Calculations on a F_S center (site 2 of 3) in pentavanadium octasulfide (C2/m, #12) (1/16 substitution) with HSE12 yield a calculated widest gap near the Fermi level of 0.983 eV, a calculated gap between filled and empty levels of 0.983 eV, a net spin moment of the cell of 19 μB and a largest spin moment on one atom of 1.937 μB.

With r2SCAN+D3(BJ), we obtain for ordered HfS₁.₅Se₀.₅ (Pm, #6) a calculated widest gap near the Fermi level of 1.141 eV and a calculated gap between filled and empty levels of 1.141 eV.

When Sr2TiO4 (I4/mmm) is measured, the optical gap is 3.46 eV (from a Tauc plot for an indirect gap, at an unstated temperature, by diffuse reflectance, on a powder). Calculations on a P_O center (next to 2 Ti) in Ruddlesden-Popper strontium orthotitanate (I4/mmm, #139) (1/20 substitution) with DFT (PBEsol) (remark: doubtful) yield a calculated widest gap near the Fermi level of 0.674 eV.

With HSE06+D3(BJ), we obtain for a Pt_In center in InSiTe₃ (P3̄1m, #162) (1/6 substitution) a calculated widest gap near the Fermi level of 0.905 eV and a calculated gap between filled and empty levels of 0.000 eV.

Experimentally, undoped ZrSiO4 (amorphous) has a band gap of 6.0 eV. Calculations on a Ru_Zr center in reidite (zirconium silicate) (1/4 substitution) with DSH (remark: doubtful) yield a calculated widest gap near the Fermi level of 3.798 eV.

Calculations on CsK23Ga24H24 (Cm) with HISS (remark: doubtful) yield a calculated widest gap near the Fermi level of 0.219 eV and a calculated gap between filled and empty levels of 0.219 eV.

Experimentally, Mo3Te4 (R-3) has a band gap of 0 eV (hR15, a metal, no gap). Calculations on Mo₃Te₄ (R3̄, #148) with DFT-LDA yield a calculated widest gap near the Fermi level of 0.749 eV.

With DD-RSH-CAM, we obtain for a Na_Rb center in RbKAgP (Amm2, #38) (1/8 substitution) a calculated widest gap near the Fermi level of 2.247 eV and a calculated gap between filled and empty levels of 2.247 eV.

When undoped Ag2CdGeS4 (Pna21) is measured, the band gap is 2.32 eV (UV/vis/NIR diffuse reflectance). Calculations on a Si_Ge center in Ag₂CdGeS₄ (Pmn2₁, #31) (1/4 substitution) with DFT-LDA yield a calculated widest gap near the Fermi level of 0.682 eV and a calculated gap between filled and empty levels of 0.682 eV.

With HSE06 hybrid DFT, we obtain for a neutral V_S center (site 2 of 2) in ordered Mg₀.₅Zn₀.₅S (Pna2₁, #33) (32-atom supercell) a calculated widest gap near the Fermi level of 3.038 eV and a calculated gap between filled and empty levels of 3.038 eV.

Calculations on MgCdZnO₃ (C2/m, #12) with DFT (PBEsol) yield a calculated widest gap near the Fermi level of 0.643 eV and a calculated gap between filled and empty levels of 0.643 eV.

With HISS, we obtain for a neutral Sc vacancy (site 1 of 3) in Sc5AlN6 (Pmmm) (48-atom cell) (remark: doubtful: the moment doesn't fit the electron count, so bands are partly filled on this k-mesh) a calculated widest gap near the Fermi level of 1.266 eV, a calculated gap between filled and empty levels of 0.000 eV, a net spin moment of the cell of 2.25 μB and a largest spin moment on one atom of 0.361 μB.

With HSE12, we obtain for Tc substituting for Mn in a sheet of Mn2NiO8 (1 in 6) a calculated widest gap near the Fermi level of 3.603 eV, a calculated gap between filled and empty levels of 3.603 eV, a net spin moment of the cell of 6 μB and a largest spin moment on one atom of 1.760 μB.

Calculations on Ba₄Ta₂O₉ (P6₃/m, #176) with HSEsol yield a calculated widest gap near the Fermi level of 5.645 eV and a calculated gap between filled and empty levels of 5.645 eV.

With optB86b-vdW, we obtain for Sr substituting for K in KYRuH6 (F-43m) (1 in 8) (remark: doubtful: the moment doesn't fit the electron count, so bands are partly filled on this k-mesh) a calculated widest gap near the Fermi level of 2.161 eV and a calculated gap between filled and empty levels of 0.000 eV.

With r2SCAN+D3(BJ), we obtain for a Te_Se center (site 3 of 3) in In₅GaSe₃S₃ (P3m1, #156) (dopant: Te, 8.33%) a calculated widest gap near the Fermi level of 0.921 eV and a calculated gap between filled and empty levels of 0.921 eV.

Calculations on ordered MoS₀.₂₅Se₁.₅Te₀.₂₅ (Pm, #6) with HSE06+D3(BJ) yield a calculated widest gap near the Fermi level of 1.197 eV and a calculated gap between filled and empty levels of 1.197 eV.

With HSE06 hybrid DFT, we obtain for a neutral Tl_K center in Rb₂KTlBr₄ (P2/m, #10) (32-atom supercell) a calculated widest gap near the Fermi level of 4.587 eV and a calculated gap between filled and empty levels of 4.587 eV.

With HSE06 hybrid DFT, we obtain for a neutral Zr_Ti center in ordered Zr₀.₅Ti₀.₅PtSi (P4̄m2, #115) (48-atom supercell) a calculated widest gap near the Fermi level of 1.795 eV and a calculated gap between filled and empty levels of 1.795 eV.

With HSE06 hybrid DFT, we obtain for a neutral Ru vacancy in Rb3NaRu2O8 (P-3m1) (42-atom cell) a calculated widest gap near the Fermi level of 2.507 eV, a calculated gap between filled and empty levels of 2.507 eV, a net spin moment of the cell of 16 μB and a largest spin moment on one atom of 1.594 μB.

Calculations on Rb₂NaInF₆ (Fm3̄m, #225) with DFT (PBEsol) yield a calculated widest gap near the Fermi level of 5.467 eV and a calculated gap between filled and empty levels of 5.467 eV.

With r2SCAN0, we obtain for a neutral Hᵢ center in Cs₅F₄Cl (C2/m, #12) (30-atom supercell) (remark: doubtful: the cell's symmetry or starting geometry may have kept it from a lower structure) a calculated widest gap near the Fermi level of 5.938 eV.

As measured, undoped BN (phase not stated) has a band gap of 6.4 eV (300 K, indirect). With r2SCAN meta-GGA, we obtain for a Ga_B center in w-boron nitride (1/36 substitution) a calculated widest gap near the Fermi level of 5.711 eV and a calculated gap between filled and empty levels of 5.711 eV.

With DFT (PBEsol), we obtain for a neutral V_O center (site 8 of 10) in ordered Ta₁.₅Nb₀.₅O₅ (P1, #1) (28-atom supercell) a calculated widest gap near the Fermi level of 2.105 eV and a calculated gap between filled and empty levels of 0.472 eV.